DFT results

When Ti3Co9Si16B2O50 [Cm, No. 8] is calculated with r2SCAN+U+rVV10 (remark: the magnetic order is undecided), the net magnetic moment μ is 0.3 μ_B/atom.
We ran r2SCAN+rVV10 on a neutral S vacancy in La3BaS4 [P63/mmc, No. 194] and found that its vacancy-induced change in total magnetic moment is 0.00 Bohr magnetons.
When MnRu2Sb [Fm-3m, No. 225] is calculated with r2SCAN, the maximum local magnetic moment is 3.85 Bohr magnetons, the magnetization is 0.00 T, the magnitude of the spin polarization at the Fermi level is 0.00 % and the energy by which FM order is favored over the best competing order is -13 meV per magnetic atom. Experiment gives it an ordered moment of 4.4 μB (for Mn, neutron diffraction).
We ran r2SCAN on pyrochlore In2Mn2O7 and found that its crystal density is 6.53 g/cc, its E_hull (compound itself excluded from the hull) is -15 meV/atom and its atomisation energy per atom is 4.78 eV atom⁻¹.
We ran r2SCAN on SnMgI4 [P21/m, No. 11] and found that its compression modulus is 10 GPa.
When gallium monochloride [Cmcm, No. 63] is calculated with optB86b-vdW, the E_f is -0.9 eV atom⁻¹.
When BiGa24In8P31 [Cm, No. 8] is calculated with r2SCANh, the calculated band gap Eg is 1.9 eV.
We ran r2SCAN on tetragonal tungsten bronze Nb5Ba3O15 and found that its elongation of the equilibrium crystal habit is 1, its degree of flatness of the equilibrium particle shape is 1.05, its area-averaged γ of the equilibrium crystal shape (ECS) is 1.06 J/m2, its 5 nm particle formation energy is -3.003 eV atom⁻¹ and its sphericity (Wulff construction) is 0.93.
When AgIrPr2 [P21/m, No. 11] is calculated with r2SCAN, the volume is 26 Å^3/atom.
We ran the RPA on the rivals' mixture (on r2SCAN's orbitals) on ordered In0.5Al0.5N [Pna21, No. 33] and found that its RPA energy with respect to decomposition products is 17 meV/atom.
We ran r2SCAN on Zr5ThC3N3 [P21/m, No. 11] and found that its net magnetic moment μ is 0.0 μ_B/atom.
We ran HSE06 on ordered Hf0.5Zr0.5O2 [P21, No. 4] and found that its calculated band gap Eg is 5.7 eV.
We ran r2SCAN on Th2Ca2C5 [Pbam, No. 55] and found that its net magnetic moment μ is 0.0 μ_B/atom.
When Ti12Zn8N9 [P-3, No. 147] is calculated with r2SCAN, the E_f is -1.2 eV atom⁻¹.
We ran r2SCAN+rVV10 on SnAg2BaS4 [I222, No. 23] and found that its crystal density is 5.04 g/cc, its E_hull (compound itself excluded from the hull) is -31 meV/atom and its atomisation energy per atom is 3.97 eV atom⁻¹. In experiments on it, the density is 5.022 g/cm³ (orthorhombic, X-ray density).
When a neutral O vacancy in SnBe4SrO7 [F-43m, No. 216] is calculated with r2SCAN+rVV10, the vacancy-induced change in total magnetic moment is 0.00 Bohr magnetons.
We ran HSE06 on Cd4Ta3SbO14 [R-3m] and found that its E_f is -2.1 eV atom⁻¹.
When LiTaO2 [Cm] is calculated with r2SCANh, the E_f is -2.4 eV atom⁻¹.
When Ba2PtAu2 [Cmcm] is calculated with r2SCAN, the crystal density is 9.69 g/cc, the E_hull (compound itself excluded from the hull) is 44 meV/atom, the atomisation energy per atom is 4.12 eV atom⁻¹ and the DOS at the Fermi level is 0.29 per eV per atom.
We ran r2SCAN on a (11-20)-oriented surface of Nb3BiLi12O16 [R3m, No. 160] and found that its specific surface energy is 0.9 J/m2.
When CsSbSe2 [C2/c] is calculated with HSE06, the calculated band gap Eg is 2.5 eV.
When PtNb2Te6 [C2/m, No. 12] is calculated with r2SCAN+D4, the compression modulus is 30 GPa.
When ordered BeSe0.5S0.5 [P3m1, No. 156] is calculated with HSE06, the E_f is -1.0 eV atom⁻¹.
We ran HSE06 on V8Hf3CuO24 [P-1, No. 2] and found that its crystal density is 4.90 g/cc and its E_hull (compound itself excluded from the hull) is 50 meV/atom.
We ran r2SCAN+rVV10 on NbKO2 [P21/m, No. 11] and found that its compression modulus is 139 GPa.
We ran r2SCAN on MgLaSrSbO6 [Pc, No. 7] and found that its net magnetic moment μ is 0.0 μ_B/atom.
When RbTaN2 [Pna21] is calculated with r2SCAN, the crystal density is 6.18 g/cc, the E_hull (compound itself excluded from the hull) is -234 meV/atom and the atomisation energy per atom is 5.68 eV atom⁻¹.
We ran an estimate of Ce³⁺'s light (r2SCAN+U ΔSCF and a learned potential's force constants, scaled to measurement) on AcNaN2H2 [Cm, No. 8] and found that its estimated photon energy of 5d → 4f emission from trivalent cerium is 2.06 eV.
When Li2Ni2InO5 [C2/m] is calculated with r2SCAN, the maximum local magnetic moment is 1.33 Bohr magnetons, the magnetization is 0.37 T, the magnitude of the spin polarization at the Fermi level is 100 % and the energy by which FM order is favored over the best competing order is 4 meV per magnetic atom.
When a (10-1)-oriented surface of RuAl3O6 [C2, No. 5] is calculated with r2SCAN, the VBM depth below vacuum is 4.9 eV.
When Lu2Hf3 [Cmcm] (compare: mixture) is calculated with LDA, the calculated LDA band gap is 0.00 eV.
When NaNbO3 [Cc] is calculated with r2SCAN, the E_f is -2.7 eV atom⁻¹. Measurements on NaNbO3 (rhombic, Pbcm) find a formation enthalpy of -1325 kJ/mol (298 K).